Simulation summary

Ni<sub>4</sub>Co<sub>4</sub>N (space group I4/mmm) (uniaxial strain ∥ [001]: +2.4%) was studied in DFT-HSE06, where its calculated E<sub>gap</sub> equals 0.00 eV.

ordered ZnS<sub>0.5</sub>Se<sub>0.5</sub> (space group P-4m2) was studied in PBE0@PBE, where its calculated E<sub>gap</sub> equals 3.49 eV.

In the lab, unstrained MoAs2 (C2/m) shows a band gap of 0 eV (a metal, no gap). Within DFT-r2SCAN, molybdenum diarsenide (MoAs<sub>2</sub>) (space group C2/m) (biaxial ε<sub>∥</sub> = -2%, (010) plane) is found to have a calculated E<sub>gap</sub> of 0.00 eV.

Mo4CrMn3 (space group P4/mmm) (+1% biaxial strain in the (001) plane) was studied in DFT-r2SCAN (remark: doubtful), where its calculated E<sub>gap</sub> equals 0.00 eV.

Within DFT-HSE06, CaMgSi2P4 (space group I-4) is found to have a calculated E<sub>gap</sub> of 1.98 eV.

BaSb2O6 (space group P-31m) (on the lattice of PbSb2O6) was studied in DFT-PBEsol, where its calculated E<sub>gap</sub> equals 3.01 eV.

Al<sub>4</sub>ScCa (space group Pmma) was studied in DFT-r2SCAN, where its calculated E<sub>gap</sub> equals 0.00 eV.

NiFeCu<sub>2</sub>Zr<sub>8</sub> (space group P422) (strained +1.8% in shear between [001] and [110]) was studied in DFT-HSE06, where its calculated E<sub>gap</sub> equals 0.00 eV.

Within HISS, Ni<sub>3</sub>Cu<sub>2</sub>Co<sub>2</sub> (space group Cm) is found to have a calculated E<sub>gap</sub> of 0.00 eV.

In5BAs6 (space group Pm) was studied in DFT-PBEsol, where its calculated E<sub>gap</sub> equals 0.00 eV.

C<sub>20</sub>H<sub>16</sub>Br<sub>4</sub>FeS<sub>8</sub>Se<sub>8</sub> (space group P-1) (uniaxial strain ∥ [010]: +1%) was studied in HSE06+D3(BJ), where its calculated E<sub>gap</sub> equals 0.00 eV.

Pb<sub>2</sub>Au<sub>5</sub>Ca (space group Immm) was studied in rev-vdW-DF2, where its calculated E<sub>gap</sub> equals 0.00 eV.

Within evGW0@r²SCAN, MgCd2Hg2Te5 (space group Imm2) (+4.5% biaxial strain in the (001) plane) is found to have a calculated E<sub>gap</sub> of 0.75 eV.

Sn<sub>3</sub>HgTeSe<sub>3</sub> (space group Amm2) was studied in DFT-HSE06, where its calculated E<sub>gap</sub> equals 0.00 eV.

Within sX-LDA, CuBSSe (space group Cc) (biaxial ε<sub>∥</sub> = -0.8%, (100) plane) is found to have a calculated E<sub>gap</sub> of 2.36 eV.

Hf2Pt2S6TeSe (space group P1) was studied in HSE06+D3(BJ), where its calculated E<sub>gap</sub> equals 0.84 eV.

When Fe2AlB2 (Cmmm) is measured, the band gap is 0 eV (metallic, no gap). Fe2AlB2 (space group Cmmm) was studied in PBEsol+SOC, where its calculated E<sub>gap</sub> equals 0.00 eV.

Within DSH, C<sub>4</sub>H<sub>5</sub>N<sub>3</sub>O<sub>5</sub> (space group P-1) (biaxial ε<sub>∥</sub> = -3.6%, (001) plane) is found to have a calculated E<sub>gap</sub> of 5.38 eV.

Within r²SCAN+rVV10, PdS<sub>2</sub>O<sub>5</sub> (space group C2/c) (biaxial ε<sub>∥</sub> = +1.2%, (010) plane) is found to have a calculated E<sub>gap</sub> of 0.94 eV.

Mn<sub>7</sub>Ge (space group Fm-3m) was studied in AM05, where its calculated E<sub>gap</sub> equals 0.00 eV.

Within DFT-HSE06, Li<sub>6</sub>PO<sub>5</sub>I (space group F-43m) (biaxial ε<sub>∥</sub> = +2%, (001) plane) is found to have a calculated E<sub>gap</sub> of 6.71 eV.

Within BLYP+D3(BJ), Al<sub>3</sub>Ga<sub>4</sub>P<sub>3</sub>As<sub>4</sub> (space group Imm2) is found to have a calculated E<sub>gap</sub> of 1.47 eV.

InNb<sub>2</sub> (space group I4/mmm) was studied in OFR2, where its calculated E<sub>gap</sub> equals 0.00 eV.

In the lab, BiS2 (C2/m) shows an optical gap of 1.1 eV (at an unstated temperature, by UV-Vis-NIR spectroscopy). bismuth disulfide (BiS<sub>2</sub>) (space group C2/m) was studied in DFT-PBEsol, where its calculated E<sub>gap</sub> equals 0.90 eV.